First-principles data

compound	space group	theory	remark	calculated energy gap [eV]	observed
Zn2I3Br3	C2	r²SCANh	-	2.91	-
Ge2Te3	P-31m	optB86b-vdW	-	0.00	-
WO2	P-6m2	DFT-HSE06	-	1.72	-
Rb6Er8O12(O2)3	P-1	r²SCAN0	4f levels left out	4.31	-
MgMo5O8	P21/c	DFT-HSE06	-	0.69	-
CsCdAs	P63/mmc	DFT-HSE06	-	0.55	-
Ca2CuTaO6	P21/c	r²SCAN+U	-	1.31	-
LiSiBS4	I-4	DFT-HSE06	-	4.06	-
Ca3Cu2O5	Immm	r²SCAN+U	-	1.52	-
Sr3Nb3Mo4Se14F3	P-6	DFT-r2SCAN	-	1.13	-
Sr3Mg6Sn2Si3	P63/m	DFT-HSE06	-	0.50	-
ordered Ga0.5Al0.5F2	Cc	DFT-HSE06	-	3.69	-
Be2Si2C3	P42/nmc	GW (G₀W₀@r²SCAN)	-	1.93	-
chalcopyrite magnesium silicon nitride	I-42d	r²SCAN+rVV10	-	3.99	MgSiN2 (wurtzite-type superstructure, orthorhombic, Pna21): band gap 5.6 eV (powder, X-ray absorption and emission spectroscopy)
ordered K0.5Na0.5O	P63/mmc	B3LYP	-	3.79	-
Ca9In3O2	P-3m1	DFT-r2SCAN	-	0.00	-